PbSi5C3Ge3 [P3m1] was studied in GFN1-xTB (tight binding), where its c33 equals 219.1 GPa and its c44 equals 31.29 GPa.
A two-dimensional crystal of Bi2S3 (in-plane εxx = εyy = +2.4%) was studied in PBEsol, where its ⟨dNN⟩ equals 2.784 Å, its z_max − z_min of the atomic positions equals 6.410 Å, its shortest S nearest-neighbour distance equals 2.736 Å and its maximum first-shell bond length around sulfur equals 2.975 Å.
Experimentally, unstrained MnO2 (rutile, P42/mnm) has an ordered moment of 2.34 μB (for Mn, neutron scattering). Within HSE06, rutile MnO2 ((001) plane strained biaxially by -1.5%) is found to have a largest atomic spin magnetic moment of 2.503 Bohr magnetons.
Within PBE, ordered WS0.5Se1.5 [P-6m2] (remark: doubtful: it includes the strain energy of another functional's geometry) is found to have a heat of formation of -0.6 eV/atom.
Within PBEsol, Cu6MoZr [Pmm2] (remark: doubtful: it includes the strain energy of another functional's geometry) is found to have a heat of formation of 0.1 eV/atom.
Ti3Ba4O10 [Cmce] (ε = -2.25% along [010], all other strain components zero) was studied in PBEsol, where its total energy per atom referenced to zero strain equals 5.787 meV per atom and its axial stress under uniaxial loading (tensile positive) equals -6.099 GPa.
D022 Al3V [I4/mmm] was studied in RPBE, where its Fermi-surface average of vF equals 2.102 10⁵ m/s.
ordered InSe0.5S0.5 [Pmn21] ((001) plane strained biaxially by +0.8%) was studied in r2SCAN, where its maximum first-shell bond length around selenium equals 2.673 Å and its out-of-plane strain normal to (001) equals -0.248 %.
Within HSE06, HgMnBa2S4 [P4/mmm] (sheared by +3% between the [100] and [001] axes) is found to have a largest atomic spin magnetic moment of 4.213 Bohr magnetons.
Experimentally, ZnGeN2 (Pna21) has a volume of 11.40 Å³/atom (diffraction). Within PET-OMAD-S+D3(BJ) (machine-learned potential), ZnGeN2 [R3m] is found to have a volume per atom of 11 Å³ per atom.
Within r2SCAN, SrV2Si2O8 [P-3] is found to have a net magnetization of 0.3 Bohr magnetons per atom.
V2MoS6 [P42/mnm] was studied in PBEsol, where its DOS near EF (about ±0.4 eV) equals 0.682 states/eV per atom.